DFT results

Crystal, Symmetry, Case, Functional, Remark, Calculated band gap [eV], experiment
AgH5Rb4, R-3m, -, HSE06 hybrid DFT, -, 2.1, -
TaMoSe2Te2, P3m1, -, rVV10, -, 0.0, -
CdMgSe5Zn3, R3m, same cell size and shape as MgCdZn3S5, DSH, -, 3.0, -
CGeTi2 MAX phase, -, +1.5% (10-10) biaxial strain, HSE03, -, 0.0, "unstrained CGeTi2 (P63/mmc): band gap 0 eV (a metal, no gap)"
GeCd2Zn3O6, R3, -, DFT (PBEsol), -, 1.5, -
Cu2MnSb, Fm-3m, -, HSE06 hybrid DFT, -, 0.0, -
Cd2OSTe4Zn4, C2, -, GW (G₀W₀@PBE), -, 0.8, -
In5PtZr, P4/mmm, -, DFT-LDA, -, 0.0, -
Cs2O8PbSe2, R-3m, -, evGW0@PBEsol, -, 6.1, -
AgF6GaSn, P312, at 15 GPa, AM05, -, 2.1, -
Mg4Cu2In, R-3m, -, r²SCAN+SOC, -, 0.0, -
NaO4RbSe, I-4, -, TASK, -, 6.3, -
AlBa3N3, P6_3/m, -, HISS, -, 1.5, -
AlBi2Ga2P, I-4m2, -, HLE17, -, 0.0, -
CuNb2S6, P-1, -, optPBE-vdW, -, 0.0, -
MgRuNi2C, P4/mmm, -, SCAN, -, 0.0, -
ordered MgS0.2Se0.8, I4/mmm, "under biaxial strain of +1.5% in the (001) plane, other dimensions fixed", CAM-B3LYP, "doubtful: the k-mesh, or the interpolation on it, may be too coarse", 6.0, -
BrIS2Y2, Pmm2, same cell size and shape as Sc2S2BrI, HSE06+D3(BJ), -, 2.7, -
O2Sc, Immm, -, DFT (PBEsol), -, 3.2, -
PdRb2Te2, Immm, -, r²SCANh, -, 1.2, -
ordered Mo0.25W0.75Te2, P-6m2, -, DFT-LDA, -, 1.0, -
LaNa2Se4Y, P2/m, -, LDA (VWN), -, 1.9, -
CoNiZr2, P2_1/m, -, SCAN+rVV10, -, 0.0, -
CaCuIrZn, R3m, -, v2-sregTM, -, 0.0, -